Computed values

When BaGeBr4 [P4/nmm] is calculated with DFT-LDA (remark: doubtful: it includes the strain energy of another functional's geometry), the ΔH_f is -1.6 eV/atom. We ran GGA-PBE on 2H-SiGe and found that its B_0 is 75 GPa. We ran GGA-PBE on rhombohedral potassium lutetium tetrafluoride [R-3m, no. 166] and found that its electron band mass is 0.54 m₀. When monoclinic Pb6SeTe5 [C2/m, no. 12] (+1.2% (100) biaxial strain) is calculated with PET-OMAD-S (machine-learned potential), the mean atomic volume is 33 Å^3/atom. We ran optB88-vdW on rhombohedral Sn2SiC [R3m, no. 160] (remark: doubtful: it includes the strain energy of another functional's geometry) and found that its ΔH_f is 0.6 eV/atom. We ran PET-OMat-S (machine-learned potential) on tetragonal NbRu (at 15 GPa) and found that its mean atomic volume is 15 Å^3/atom. Measurements on NbRu (P4/mmm) at ambient pressure find a volume of 15.88 Å³/atom (diffraction). When hexagonal tungsten disilicide [P6/mmm, no. 191] is calculated with r²SCAN, the electronic DOS in a window of about ±0.2 eV centered on the Fermi energy is 0.398 states/eV per atom, the avg. Fermi velocity v_F is 8.321 10⁵ m/s and the total energy with respect to the P6222 structure is 666.9 meV atom⁻¹. We ran revPBE on rhombohedral ZrWSiN [R3m, no. 160] (at 15 GPa) and found that its electronic DOS in a window of about ±0.2 eV centered on the Fermi energy is 0.563 states/eV per atom and its avg. Fermi velocity v_F is 3.900 10⁵ m/s. We ran GGA-PBE on tetragonal LaBiGa2O6 [P4/mmm, no. 123] and found that its mass density is 8.104 g/cm³, its mean nearest-neighbor separation is 2.114 Å, its lattice parameter a is 3.912 Å, its c is 7.811 Å and its ⟨d_NN⟩ (Bi site, 12-fold coordination) is 2.769 Å. When triclinic boron phosphate [P1, no. 1] is calculated with r2SCAN+rVV10, the calculated bandgap is 6.1 eV. We ran HSE06@PBE on YGaAlN3 [P21] and found that its calculated direct band gap is 3.861 eV. When HfTi7Si8 [Pm] is calculated with rev-vdW-DF2, the electronic DOS in a window of about ±0.4 eV centered on the Fermi energy is 0.398 states/eV per atom. When monoclinic Co8Si3Ge [Pm, no. 6] (uniaxial [010] strain of -3%, laterally clamped) is calculated with GGA-PBEsol, the net magnetization is 0.1 μ_B/atom. We ran GGA-PBEsol on cubic Ce3In [Pm-3m, no. 221] (+0.75% (110) biaxial strain) and found that its mass density is 8.489 g/cm³, its mean nearest-neighbor separation is 3.308 Å, its shortest In–X distance (X in the first shell) is 3.308 Å, its d_max from In to its first coordination shell is 3.345 Å and its perpendicular strain ε_⊥ along the (110) normal is -0.366 %. When ZrO2 [P42/nmc] (-0.75% biaxial strain in the (110) plane) is calculated with rigid-ion Morse (force field) (remark: doubtful), the mean atomic volume is 11 Å^3/atom. Measurements on unstrained ZrO2 (P42/nmc) find a volume of 11.16 Å³/atom (diffraction). We ran HSE06@PBE on RbGaO2 [Fd-3m] (+2% biaxial strain in the (001) plane) and found that its calculated bandgap is 4.2 eV. We ran GGA-PBEsol on rhombohedral LaAgO2 [R-3m, no. 166] (-1% uniaxial strain parallel to [0001]) and found that its lattice parameter a is 3.808 Å, its c is 18.00 Å, its mass density is 6.141 g/cm³, its mean nearest-neighbor separation is 2.108 Å, its shortest La–X distance (X in the first shell) is 2.413 Å and its d_max from La to its first coordination shell is 2.413 Å. When monoclinic Co2Ni2GeSi3 [Pm, no. 6] is calculated with MACE-MPA-0 (machine-learned potential), the ΔH_f is -0.5 eV/atom. When hexagonal TiSiC2 [P63mc, no. 186] is calculated with SevenNet-0 (machine-learned potential), the lowest Γ-point phonon frequency excluding acoustic modes (imaginary reported as negative) is 90.67 cm⁻¹. When orthorhombic ScCoSi [Pnma, no. 62] (-0.75% uniaxial strain parallel to [100]) is calculated with GGA-PBEsol (remark: doubtful: the average over energy may be far from the value at the Fermi level itself, and can even change the other way), the electronic DOS in a window of about ±0.4 eV centered on the Fermi energy is 0.556 states/eV per atom. We ran DFT-LDA on Al2AsSb [P3m1] (-1% uniaxial strain along [1-100]) and found that its calculated bandgap is 0.4 eV. We ran MACE-MPA-0+D3(BJ) (machine-learned potential) on orthorhombic PZT 50/50 [Pmm2, no. 25] and found that its mean atomic volume is 14 Å^3/atom. When ZnP3 [R-3m] is calculated with r²SCAN, the electronic DOS in a window of about ±0.2 eV centered on the Fermi energy is 0.490 states/eV per atom. When Ag2MnFeO3 [P212121] is calculated with PBE+U, the net magnetization is 0.1 μ_B/atom.